First-principles data

ScGaAl2N4 (space group No. 156), -1% (0001) biaxial strain by PBEsol -> perpendicular strain ε⊥ along the (0001) normal 0.725 %
HfNb5N6 (space group No. 12) by PBE -> cell parameter a 16.23 Å, lattice constant b 3.115 Å, c-axis length 5.512 Å, ρ_calc 9.142 g/cm^3, nearest-neighbor distance averaged over all atoms 2.196 Å, angle β between the conventional lattice vectors a and c 108.6 degrees
GeSb2Se2Te2, free-standing 2D crystal, +1.5% uniaxial strain along the shortest lattice vector, other dimensions fixed by HSE06@PBE (remark: doubtful) -> VBM depth below vacuum 6.20 eV
La3InC (space group No. 221) by PBE -> cell volume per atom 29.0 Å^3/atom
AuAlS2 (space group No. 123), +1% (010) biaxial strain by rev-vdW-DF2 -> density of states N(E) averaged over approximately EF ± 0.4 eV 0.331 states/eV per atom, energy relative to the unstrained structure 1.470 meV/atom, ⟨σ∥⟩ (tension positive) 1.466 GPa
Sb2Se2Te (space group No. 166), +3% (0001) biaxial strain by LDA -> cell volume per atom 27.7 Å^3/atom; vs lab value: unstrained Sb2Se2Te (R3m): volume 28.79 Å³/atom (diffraction)
ZrPtSe4 (space group No. 10), ε_[100] = +3%, uniaxial by LDA -> cell volume per atom 21.9 Å^3/atom
CoPdGe2 (space group No. 4), -1% (001) biaxial strain by PBEsol -> cell parameter a 4.712 Å, lattice constant b 4.679 Å, c-axis length 5.022 Å, ρ_calc 9.318 g/cm^3, nearest-neighbor distance averaged over all atoms 2.382 Å, d_min(Pd–first shell) 2.470 Å
antifluorite K2Se (space group Fm-3m) by LDA -> cell volume per atom 34.8 Å^3/atom; vs lab value: volume 37.69 Å³/atom (diffraction)
orthorhombic MnP (space group Pnma), +3% uniaxial strain along [010] by PBE -> calculated energy gap 0.00 eV; vs lab value: unstrained MnP (Pnma): band gap 0 eV (a metal, no gap)
MgZn4O5 (space group C2/m), -1.5% biaxial strain in the (001) plane, other dimensions held by r²SCAN -> energy relative to the unstrained structure 6.039 meV/atom, ⟨σ∥⟩ (tension positive) -6.952 GPa
18R-ZnS, R3m (form 1) before relaxation by HSE06 -> calculated energy gap 3.27 eV; vs lab value: ZnS (β, F-43m): band gap 3.6 eV (0 K)
Ni3Cu2SnO8 (space group No. 186) by PBE+U -> ΔEf -1.21 eV per atom
Sc2Ge2Se5 (space group No. 164) by rev-vdW-DF2 -> hole effective mass mh* harmonically averaged over directions 0.672 m0
MgGeN2 (space group P3m1) by revPBE (remark: doubtful: the gap is so narrow that the bands may be crossed or inverted) -> calculated energy gap 0.12 eV; vs lab value: MgGeN2 (Pna21): band gap 4.28 eV (film, optical transmittance)
HfTi3CN3 (space group No. 38) by PBE (remark: doubtful: it includes the strain energy of another functional's geometry) -> ΔEf -1.58 eV per atom
Cu4Ga2O7 (space group No. 194) by PBEsol -> ΔEf -0.96 eV per atom
GaGe2SbS5 (space group No. 156) by HSE06 -> calculated energy gap 0.60 eV
ScTaAl2As2 (space group No. 22) by PBEsol -> density of states N(E) averaged over approximately EF ± 0.2 eV 0.445 states/eV per atom
CdPO3 (space group R3) by PBE0@PBE -> calculated min. direct gap 3.330 eV
GaAl3O6 (space group No. 155), ordered, space group R32, 38% unlike pairs by MACE-MPA-0+D3(BJ) (machine-learned potential) -> E − E(R3 ordering) 1.842 meV/atom
SrCaTi2O6 (space group No. 123) by PBE+U -> calculated energy gap 2.47 eV
TlPbCl2Br (space group No. 51) by PBEsol -> cell parameter a 14.70 Å, lattice constant b 4.111 Å, c-axis length 5.873 Å, ρ_calc 5.263 g/cm^3, nearest-neighbor distance averaged over all atoms 2.942 Å, d_min(Cl–first shell) 2.882 Å
ZrSnS4, free-standing 2D crystal, uniaxially strained in-plane by +1%, normal to a shortest lattice vector by LDA -> energy relative to the unstrained structure 0.558 meV/atom, uniaxial stress (tension positive) 0.561 N/m
InAlPAs (space group No. 160) by PBE -> ΔEf -0.35 eV per atom
Ba4ZrTiSn2O12 (space group No. 139) by r²SCANh -> calculated energy gap 3.67 eV
SnCd4S4Se (space group I-4m2) by PBE (remark: doubtful: it includes the strain energy of another functional's geometry) -> ΔEf -0.48 eV per atom
Ga2Al2Sb3P (space group No. 156) by TPSS (remark: doubtful: the gap is so narrow that the bands may be crossed or inverted) -> calculated energy gap 0.13 eV
TaVMoO8 (space group P1), P1 order with 80% unlike pairs by PBE0 (remark: doubtful: the cells may differ in a second way, such as a distortion that only some of them made, so their differences needn't come from the stated change) -> calculated energy gap 3.52 eV
B4As3Sb (space group Cm), -3% biaxial strain in the (001) plane, other dimensions held by PET-MAD-S 1.6 (machine-learned potential) -> energy relative to the unstrained structure 28.14 meV/atom, ⟨σ∥⟩ (tension positive) -10.96 GPa
InAlPBi (space group No. 160) by PBE (remark: doubtful) -> density of states N(E) averaged over approximately EF ± 0.2 eV 0.027 states/eV per atom
Ta2O5 (space group No. 55), -2% (001) biaxial strain by PBEsol -> lowest optical-branch frequency at the BZ center (negative for an imaginary mode) 39.93 1/cm, ε∞ (isotropic average) 4.134, static refractive index n(0) averaged over directions 2.033; vs lab value: unstrained Ta2O5 (phase not stated): electronic permittivity 4.84 (refractive index squared), refractive index 2.24 (single crystal, at 514.5 nm)